Computed values

Re$_{4}$As$_{6}$S$_{3}$ (#160), vanadium atom occupying a Re lattice site (next to 3 As, 3 Re and 3 S), 1 in 8 by MACE-MPA-0 (machine-learned potential) -> substitution energy -0.29 eV
IrCoGeSi (001) (#4), 14.1 Å film by GGA-PBEsol -> γ$_{surf}$ 1.66 J m⁻²
In$_{4}$Te$_{2}$SeS, atomically thin sheet by PBE+D3(BJ) (remark: doubtful) -> E$_{vac}$ − E$_{VBM}$ 5.16 eV
Hf$_{2}$S$_{2}$TeSe (#6) by PBE+D3(BJ) -> cell volume per atom 24.7 A^3/atom
IrRh$_{2}$Sn (100) (#139), 4.0 Å film by GGA-PBE -> work function 4.38 eV
AuCu3Sn4 (P-3m1), Mn substituting for Cu (next to 1 Au, 1 Cu and 6 Sn), 1 in 12 by GGA-PBEsol -> substitution energy 0.60 eV
Cu2InAlO4 (C2/m), Pd substituting for Cu, 25% Pd by r2SCAN+rVV10 -> total spin moment per cell 1 μ_B, largest on-site spin moment 0.466 μ_B
Fe$_{2}$CoNi (#47) by PET-OMat-S (machine-learned potential) -> arithmetic mean of the Voigt and Reuss shear moduli 46.50 GPa, aggregate Young's modulus Y (VRH) 126.3 GPa, VRH Poisson's ratio 0.358, polycrystalline longitudinal sound velocity 4.988 km/s, polycrystalline transverse sound velocity 2.345 km/s, Debye temperature derived from elastic moduli 350.6 K
InGaPSb (11$\bar{2}$0) (#160), 6.4 Å film by HSE06+D3(BJ) -> electron affinity 4.43 eV
MgAl$_{2}$O$_{4}$ spinel, neutral missing Al atom (VAl), 28-atom cell by LDA (remark: doubtful) -> total spin moment per cell 3 μ_B
GeBiInSe$_{4}$, atomically thin sheet by r²SCAN -> E$_{vac}$ − E$_{VBM}$ 5.91 eV
CsRbSnBrCl$_{5}$ (#44) by LDA -> hole effective mass (harmonic mean over directions) 1.040 m₀, maximum zone-centre vibrational frequency of the computational cell 292.4 cm-1, ΔH$_{mix}$ relative to CsRbSnBr$_{6}$ (F$\bar{4}$3m) and CsRbSnCl$_{6}$ (F$\bar{4}$3m) 4.071 meV atom⁻¹
ordered W$_{0.5}$Mo$_{0.5}$ (010) (#65), 6.7 Å film by rev-vdW-DF2 -> γ$_{surf}$ 3.43 J m⁻²
Cs$_{3}$TaO$_{8}$ (#121) by r²SCAN -> elastic constant C$_{44}$ 8.69 GPa, VRH Poisson's ratio 0.324, polycrystalline longitudinal sound velocity 3.028 km/s, polycrystalline transverse sound velocity 1.544 km/s, Debye temperature derived from elastic moduli 192.7 K
NbWCN (#51), Mo atom occupying a W lattice site (MoW), 12.5% Mo by r²SCAN -> density of states N(E) averaged over approximately E$_{F}$ ± 0.4 eV 0.225 states/eV per atom
alpha-quartz SiO$_{2}$ (0001), 7.3 Å film by r2SCAN+D3(BJ) -> theoretical smallest direct gap 4.367 eV [expt.: bulk SiO2 (P42/mnm): optical gap 8.75 eV (single crystal, 290 K, optical absorption threshold)]